Calculated properties

crystal	symmetry	case	method	result	experiment
VOCl	-	sheet	DFT-PBEsol	lattice constant a 3.284 Å; lattice constant b 3.848 Å; mean distance to the nearest neighbour 2.086 Å; height between the outermost atoms 4.976 Å	-
Nb5Co4P4	I4/m	-	DFT-PBE	lattice constant a 9.958 Å; lattice constant c 3.517 Å	-
V2NbMoO8	Cmmm	+1.6% uniaxial strain along [001]	DFT-PBEsol	lattice constant a 6.556 Å; lattice constant b 6.678 Å; lattice constant c 5.796 Å; density 5.480 g/cm³; mean distance to the nearest neighbour 1.947 Å; shortest distance from V to its first shell of neighbours 1.935 Å	-
ilmenite-type manganese metastannate	R-3	+1.5% biaxial strain in the (0001) plane	DFT-PBEsol	lattice constant a 5.442 Å; lattice constant c 14.15 Å; density 6.083 g/cm³; mean distance to the nearest neighbour 2.078 Å; shortest distance from Mn to its first shell of neighbours 2.103 Å; longest distance from Mn to its first shell of neighbours 2.321 Å	unstrained MnSnO3 (R-3): a = 5.359, c = 14.505 Å (diffraction)
TiReS2Se2	P-6m2	-2.25% biaxial strain in the (0001) plane	PBE+D3(BJ)	lattice constant a 3.235 Å; lattice constant c 11.83 Å; density 7.067 g/cm³; mean distance to the nearest neighbour 2.464 Å; shortest distance from Re to its first shell of neighbours 2.523 Å; longest distance from Re to its first shell of neighbours 2.523 Å	-
alpha-SnCN2H5I3	Amm2	+1.5% uniaxial strain along [010]	DFT-r2SCAN	lattice constant a 6.461 Å; lattice constant b 8.906 Å; lattice constant c 8.993 Å; density 3.494 g/cm³; mean distance to the nearest neighbour 1.697 Å; shortest distance from Sn to its first shell of neighbours 2.979 Å	SnCN2H5I3 (Amm2): a = 6.329, b = 8.955, c = 8.946 Å (340 K, diffraction, on the paper's own axes)
Y3Sc4N7	R3m	-	DFT-PBE	lattice constant a 3.317 Å; lattice constant c 56.82 Å; density 5.011 g/cm³; mean distance to the nearest neighbour 2.332 Å	-
Hf2ZrNbO8	Pmm2	-0.75% uniaxial strain along [100]	DFT-PBE	lattice constant a 3.568 Å; lattice constant b 3.611 Å; lattice constant c 10.42 Å; density 8.274 g/cm³; mean distance to the nearest neighbour 2.060 Å; shortest distance from Nb to its first shell of neighbours 2.039 Å	-
TaW2ReSe8	Pmm2	+0.8% uniaxial strain along [001]	PBE+D3(BJ)	lattice constant a 3.322 Å; lattice constant b 12.45 Å; lattice constant c 5.776 Å; density 9.502 g/cm³; mean distance to the nearest neighbour 2.536 Å; shortest distance from Se to its first shell of neighbours 2.516 Å	-
rhombohedral antimony	R-3m	-1% biaxial strain in the (0001) plane	DFT-PBE	lattice constant a 4.335 Å; lattice constant c 11.62 Å; density 6.415 g/cm³; mean distance to the nearest neighbour 2.942 Å; shortest distance from Sb to its first shell of neighbours 2.942 Å; longest distance from Sb to its first shell of neighbours 2.942 Å	unstrained Sb (R-3m): density 6691 kg/m³ (293 K); unstrained Sb (rhombohedral, R-3m): a = 4.307, c = 11.273 Å (hexagonal axes)
WTe2	Pmn21	-2% uniaxial strain along [010]	r2SCAN+D3(BJ)	lattice constant a 3.522 Å; lattice constant b 6.148 Å; lattice constant c 14.31 Å; density 9.412 g/cm³; mean distance to the nearest neighbour 2.739 Å; shortest distance from W to its first shell of neighbours 2.711 Å	WTe2 (orthorhombic Td, Pmn21): a = 3.496, b = 6.282, c = 14.073 Å (earlier experimental lattice parameter, on the paper's own axes); unstrained WTe2 (orthorhombic, Pmn21): density 9.43 g/cm³ (298 K)
WVSe2Te2	P-6m2	spins ferromagnetic	rev-vdW-DF2	lattice constant a 3.439 Å; lattice constant c 13.19 Å; density 7.967 g/cm³; mean distance to the nearest neighbour 2.623 Å	-